DFT results

r²SCAN+rVV10 gives CdPtBr5 in C2/c a volume per atom of 27.9 Å3/atom.
r²SCAN+U predicts that KFeInF6 in C2/c has a volume per atom of 16.8 Å3/atom.
r²SCAN+rVV10 gives Ca8AuSb5 in I-4 a volume per atom of 29.6 Å3/atom.
Measurements on AgGa (Pm-3m) find a volume of 15.94 Å³/atom (diffraction). r2SCAN predicts that AgGa in P-6m2 has a volume per atom of 17.0 Å3/atom.
r2SCAN gives Na3Pa2NbN6 in C2/m a volume per atom of 14.3 Å3/atom.
r2SCAN gives Zr4MoIr3 in I4/mmm a volume per atom of 17.9 Å3/atom.
r2SCAN predicts that Pd6Al in R-3m has a volume per atom of 14.8 Å3/atom.
r2SCAN predicts that SmNiGe3 in Cmmm has a volume per atom of 18.3 Å3/atom.